DFT results

r2SCAN run on TiPt3Zn2 intermetallic (P4/mmm) finished: formation enthalpy = -0.8 eV/atom
HSE12 run on rock salt SnTe, -2.4% uniaxial strain along [001], other dimensions held finished: calculated bandgap = 0.2 eV [measured: unstrained SnTe (NaCl type, Fm-3m): band gap = 0.3 eV]
HSE06 run on barium gallium oxide (Ba2GaO4) (I4/mmm) finished: calculated bandgap = 0.0 eV
PBEsol run on Pb2Cd3SnSe6 (P3m1) finished: volume per atom = 25 Å3/atom
PET-OMAD-S (machine-learned potential) run on Ga2CdZnCu2S6 (P1), +2.4% biaxial strain in the (001) plane finished: strain energy = 10.05 meV atom⁻¹, average of the two in-plane principal stresses (tension taken as positive) = 3.365 GPa
HSE06 run on copper aluminum sulfide (CuAlS2) (P4_2/m) finished: volume per atom = 26 Å3/atom [measured: CuAlS2 (I-42d): volume = 18.57 Å³/atom (diffraction)]
r2SCAN run on calcium magnesium sulfide (CaMg2S3) (C2/m) finished: bulk modulus K = 72 GPa
r2SCAN+D3(BJ) run on tantalum tungsten tin sulfide (Ta2WSnS8) (Cm), at 2 GPa finished: maximum first-shell Ta–neighbour separation r_max = 2.487 Å, volume change = -4.139 %
r2SCAN+rVV10 run on C5Cl3MnO5Sn (P21/c), +2% biaxial strain in the (001) plane finished: volume per atom = 19 Å3/atom [measured: unstrained C5Cl3MnO5Sn (P21/c): volume = 20.69 Å³/atom (diffraction)]
PBEsol run on Cs2CrClBr5 (I4mm), -1.2% biaxial strain in the (001) plane finished: net spin moment = 0.2 Bohr magnetons per atom
BEEF-vdW run on Zr2HgAl intermetallic (P4/mmm) finished: formation enthalpy = -0.3 eV/atom
PBEsol run on NbMoCo intermetallic (Cm), I4mm order finished: volume per atom = 14 Å3/atom
MACE-MPA-0 (machine-learned potential) run on Rb2KAs (P63/mmc), -0.5% biaxial strain in the (0001) plane finished: volume per atom = 41 Å3/atom
revTPSS run on barium indium oxide (BaIn2O4) (P2_1/m) finished: m_e* = 0.32 m0
LDA run on CdHg2SeTe2 (P3m1) finished: volume per atom = 31 Å3/atom
WC run on cadmium sulfide (CdS) (P3m1) finished: m_e* = 0.12 m0 [measured: CdS (wurtzite, P63mc): electron mass = 0.21 m_e (300 K)]
PBEsol run on CaIrO3-type Fe2O3, +2.4% biaxial strain in the (010) plane, other dimensions held (remark: doubtful) finished: strain energy = 15.30 meV atom⁻¹, average of the two in-plane principal stresses (tension taken as positive) = 11.25 GPa
PBEsol run on thallium tungsten fluoride (Tl2WF6) (P-3m1), on the lattice of Tl2CrF6 finished: average distance from each atom to its closest neighbor = 2.150 Å, average nearest-neighbor distance at the 6-coordinate W site = 1.959 Å
PBEsol run on NbHfCSi (P-3m1) finished: volume per atom = 14 Å3/atom
PET-OMat-S (machine-learned potential) run on iridium ruthenium germanide (IrRu3Ge4) (R3) finished: volume per atom = 15 Å3/atom
MACE-MPA-0 (machine-learned potential) run on DyNb2Al4 intermetallic (I4/mmm) finished: volume per atom = 19 Å3/atom
PBEsol run on Sc5IrIn4 intermetallic (P4/mmm), -1% biaxial strain in the (001) plane finished: optical reflectivity at a wavelength of 589 nm = 53.23 %, 589 nm refractive index = 3.150, imaginary part of the refractive index at 589 nm = 3.118, 193 nm refractive index = 0.761, imaginary part of the refractive index at 193 nm = 2.349
r2SCAN run on rubidium cobalt fluoride (Rb2CoF4) (I4/mmm), +2% uniaxial strain along [110], other dimensions held (remark: doubtful) finished: strain energy = 1.454 meV atom⁻¹
HSE06 run on Ba2UCdO6 (Fm-3m) finished: calculated bandgap = 3.8 eV
HSE06 run on zirconium palladium silicide (ZrPdSi) (Pnma), at 6 GPa finished: volume per atom = 16 Å3/atom
r2SCAN run on MnPd2Sn intermetallic (Fm-3m) finished: density of states within about 0.2 eV of the Fermi energy = 0.380 states/eV per atom, average electron speed at the Fermi level = 8.308 10⁵ m/s, spin polarisation near the Fermi level = -9.26 %, Hill shear modulus = 33.81 GPa, Young's modulus E in the Hill approximation = 93.97 GPa, elastic modulus C11 = 155.7 GPa
PET-OMat-S (machine-learned potential) run on C14 Co2Ta (P6_3/mmc), -0.5% biaxial strain in the (0001) plane finished: volume per atom = 13 Å3/atom [measured: unstrained Co2Ta (Fd-3m): volume = 12.59 Å³/atom (diffraction)]
DD-RSH-CAM run on tin platinum oxide (SnPtO4) (P2/m) finished: calculated bandgap = 2.2 eV
PBEsol run on CaLa2CoBi intermetallic (Imma), -1% biaxial strain in the (001) plane finished: calculated bandgap = 0.0 eV
TASK run on strontium magnesium silver phosphide (Sr3Mg2Ag2P4) (P-3m1) finished: calculated bandgap = 1.0 eV
SevenNet-0 (machine-learned potential) run on Hg7CdS5Se3 (P3m1) finished: elastic modulus C44 = 9.40 GPa, Poisson's ratio (Voigt–Reuss–Hill average) = 0.382, longitudinal sound velocity v_l (polycrystalline) = 2.957 km s⁻¹, transverse wave speed c_T in a polycrystalline solid = 1.293 km s⁻¹, Debye temperature derived from elastic moduli = 142.5 K
r2SCAN+rVV10 run on 2H-WTe2 (P63/mmc) finished: volume per atom = 26 Å3/atom